DFT results

| crystal | space group | case | functional | remark | result | measured |
|---|---|---|---|---|---|---|
| orthorhombic CoPW | No. 62 | [100], [010] shear strain component = +1.5% | SevenNet-l3i5 (machine-learned potential) | - | energy relative to the unstrained structure 0.327 meV/atom; stress in shear 0.582 GPa | - |
| In3GaAlN5 | R3m | - | BLYP | doubtful: the gap is so narrow that the bands may be inverted | electron effective mass 0.05 m0 | - |
| ZnPdO2 | Pmna | +1% biaxial strain in the (010) plane | DFT-PBE | - | a-axis lattice constant 5.428 Å; b 4.224 Å; c 4.405 Å; ρ 6.702 g/cc; average nearest-neighbour interatomic distance 2.039 Å; minimum first-shell distance around Zn 2.047 Å | - |
| tetragonal Ge3Pb2Sn | No. 119 | +0.75% isotropic strain within the (001) plane | DFT-PBE | - | a-axis lattice constant 4.531 Å; c 19.00 Å; ρ 6.393 g/cc; average nearest-neighbour interatomic distance 2.754 Å; minimum first-shell distance around Pb 2.782 Å; distance from Pb to its farthest first-shell neighbor 2.786 Å | - |
| orthorhombic Ge4SiSn | No. 44 | +1% isotropic strain within the (001) plane | DFT-PBEsol | - | volume 24.5 Å3/atom | - |
| orthorhombic In2STe | No. 69 | [001] axis strained uniaxially by -0.8% | DFT (r2SCAN) | - | energy relative to the unstrained structure 0.213 meV/atom; uniaxial stress (+ tensile, − compressive) -0.277 GPa | - |
| trigonal AlGaInSb3 | No. 156 | - | AM05 | - | volume 31.0 Å3/atom | - |
| β-N4Si3 | - | - | PBE0 | - | computed band gap E_g 6.43 eV | N4Si3 (amorphous): band gap = 5.0 eV (298 K) |
| trigonal Au8S3Se4Te | No. 156 | - | DFT (LDA) | doubtful | density of states within about 0.4 eV of the Fermi energy 0.324 states/eV per atom | - |
| wurtzite InSb | P63mc | - | vdW-DF-C09 | - | volume 35.3 Å3/atom | InSb (F-43m): volume = 34.12 Å³/atom (diffraction) |
| tetragonal CoNi | No. 123 | -0.75% isotropic strain within the (001) plane | DFT-PBEsol | - | computed band gap E_g 0.00 eV | - |
| rhombohedral C5Hf2NbTi2 | No. 160 | +0.75% isotropic strain within the (0001) plane | DFT (r2SCAN) | - | computed band gap E_g 0.00 eV | - |